DFT results

PBE run on trigonal C₂NNb₃Ta₃ (P3) finished: density of states within about 0.4 eV of the Fermi level = 0.363 states/eV per atom
PBE run on cubic Ba (Im3̄m) finished: density of states within about 0.4 eV of the Fermi level = 1.488 states/eV per atom, shear modulus (Hill average) = 5.79 GPa, Young's modulus (Hill average) = 14.23 GPa, elastic constant C11 = 11.92 GPa, elastic constant C12 = 7.21 GPa, elastic constant C44 = 10.40 GPa; vs expt.: shear modulus = 5 GPa, Young's modulus = 12.7 GPa (bcc), C11 = 12.6 GPa (single crystal), C12 = 8 GPa (single crystal), C44 = 9.5 GPa (300 K, inelastic neutron scattering)
LDA run on hexagonal Cl₃CsMg (P6₃/mmc) (remark: doubtful: it includes the strain energy of another functional's geometry) finished: formation energy = -2.15 eV/atom
PET-MAD-S 1.6 (machine-learned potential) run on triclinic NbS₃SeW (P1), Te replacing Se (next to 2 Nb and 1 W), 1 in every 4 substituted (remark: doubtful: it includes the strain energy of another functional's geometry) finished: substitution energy = 0.91 eV
r2SCAN run on Ge3Sn2SiN8 (Pm) finished: theoretical band gap = 1.91 eV
r2SCAN run on cubic F₆ZnZr, O replacing F, x_O = 16.7% finished: net spin moment of the cell = 1 μB, largest spin moment on one atom = 0.795 μB
PBE+D3(BJ) run on trigonal GaIn₃Te₄ (P3m1), neutral O interstitial defect, calculated in a cell of 32 atoms finished: largest shift of a host atom = 0.386 Å
r2SCAN run on stishovite (O₂Si) (P4₂/mnm) (remark: doubtful: it includes the strain energy of another functional's geometry) finished: formation energy = -2.80 eV/atom; vs expt.: formation enthalpy = -874.4 kJ/mol (stishovite, 298 K)
revPBE+U run on NbO₄Ti, (100)-oriented film, ~10 Å thick ({110} of the parent tetragonal lattice), outermost O replaced by S finished: work function = 5.09 eV
r²SCAN+D3(BJ)-ATM run on Sc3AlN4 (R-3m), (11-20) surface, 7.7 Å film finished: surface energy = 3.17 J/m2
r2SCAN run on lithium niobite (LiNbO₂), (112̄0) surface plane, 4.3-Å-thick slab finished: electron affinity = 2.82 eV
r²SCAN+D3(BJ) run on GaP3O9 (Cc) (remark: doubtful: it includes the strain energy of another functional's geometry) finished: formation energy = -2.21 eV/atom
PBE+D3(BJ) run on monoclinic Ga₆S₅Se (Cm), ultrathin sheet, layer number N = 1 (remark: doubtful) finished: electron affinity = 3.91 eV
r2SCAN run on tetragonal NaSn₅ (P4̄2₁m) finished: lattice constant a = 6.337 Å, lattice constant c = 8.980 Å; vs expt.: a = 6.285, c = 8.794 Å
PBEsol run on trigonal BInP₂ (P3m1), (112̄0) surface plane, 5.5-Å-thick slab finished: density of states within about 0.2 eV of the Fermi level = 0.330 states/eV per atom
WC run on tetragonal As₂Pd₂Sr (P4/nmm), (100) surface plane, 4.5-Å-thick slab finished: theoretical band gap = 0.00 eV; vs expt.: bulk As2Pd2Sr (ThCr2Si2 type, collapsed tetragonal, I4/mmm): band gap = 0 eV (a metal, no gap)